Task: estimate the spin-polarised G0W0 from HSE06 result for NaFe2F6 (P1) (start: HSE06).
Answer: energy of the lowest unoccupied d state relative to the CBM (G0W0 on HSE06) 0.00 eV

Q: What does DFT-r2SCAN give for CsNdRu4As4 (P4/mmm) (remark: 4f levels left out)?
A: The computed bandgap energy is 0.00 eV.

Task: estimate the DFT-PBE result for K2LiSbS3 (Cc).
Answer: magnetic moment 0.00 μB/atom

Q: What does DFT-HSE06 give for KC2N3 (Imm2)?
A: The computed minimum direct band gap is 5.25 eV.

Q: What does DFT-r2SCAN give for ScIn (P4/mmm)?
A: The shear modulus G is 40 GPa and the modulus of elasticity is 100 GPa.

Task: estimate the DFT-r2SCAN result for GaNbO4 (P-421m).
Answer: V/N 10.8 Å³ per atom
Experimentally, GaNbO4 (C2) has a volume of 12.59 Å³/atom (diffraction).

Q: What does DFT-HSE06 give for LiAgO2 (I4122)?
A: The computed bandgap energy is 2.12 eV.

Q: What does DFT-HSE06 give for Al4P2Se3 (Cc)?
A: The formation enthalpy is -0.87 eV per atom.

Q: What does DFT-PBE give for LuIr3 (Pm-3m)?
A: The V/N is 16.2 Å³ per atom.

Task: estimate the r²SCAN+rVV10 result for Bi2CuO4 (C2/c).
Answer: V/N 15.1 Å³ per atom
Measurements on Bi2CuO4 (P4/ncc) find a volume of 14.96 Å³/atom (75 K, diffraction).

Task: estimate the DFT-PBEsol result for Y2Mn2NiSi3 (P4/nmm) (remark: the magnetic order is undecided).
Answer: magnetic moment 0.00 μB/atom

Q: What does DFT-PBE give for CsYSn2S6 (P63/mcm)?
A: The V/N is 32.8 Å³ per atom.

Task: estimate the r²SCAN+rVV10 result for K2Te3 (Cmc21).
Answer: shear modulus G 11 GPa and modulus of elasticity 27 GPa

Task: estimate the r²SCAN+D4 result for MoNCl (Pmmn).
Answer: maximum local moment m_max 0.52 μB, magnetisation μ_0M 0.00 T, absolute value of the spin polarization at E_F 0.0 % and energy change from FM to the most stable non-FM ordering -53 meV per magnetic atom

Task: estimate the r²SCAN+rVV10, an upper bound result for MnTiO3 (R3c).
Answer: polar well depth 44.2 meV per atom and polarization switching barrier 44.2 meV per atom

Task: estimate the DFT-PBE result for Ca3SiO (Pm-3m).
Answer: density ρ 2.60 g/cm³, signed distance to the hull of all other phases (positive above) -13 meV per atom, atomization energy per atom 4.15 eV per atom and DOS at E_F 0.00 per eV per atom

Q: What does DFT-r2SCAN give for U4Be2C3 (R-3m)?
A: The formation enthalpy is -0.20 eV per atom.

Q: What does r²SCAN+D4 give for SiHBr3·H2O (P1)?
A: The magnetic moment is 0.00 μB/atom.

Q: What does DFT-r2SCAN give for YIr2P2 (P4/nmm)?
A: The formation enthalpy is -1.10 eV per atom.

Q: What does r²SCAN+rVV10 give for Li2TeO4 (Imma)?
A: The shear modulus G is 45 GPa and the modulus of elasticity is 114 GPa.

Q: What does DFT-r2SCAN give for TlAuTe2 (P4/mbm)?
A: The V/N is 33.0 Å³ per atom.

Q: What does DFT-PBE give for corundum-type Ti2O3?
A: The compression modulus is 212 GPa.
Experimentally, it has a bulk modulus of 206 GPa (powder, synchrotron X-ray diffraction in a diamond anvil cell).

Task: estimate the r²SCAN+U result for RuMoCl6 (R3).
Answer: maximum local moment m_max 2.14 μB, magnetisation μ_0M 0.00 T and energy change from FM to the most stable non-FM ordering -7 meV per magnetic atom

Task: estimate the DFT-r2SCAN result for Rb3(SO4)F (P-43m).
Answer: shear modulus G 15 GPa and modulus of elasticity 40 GPa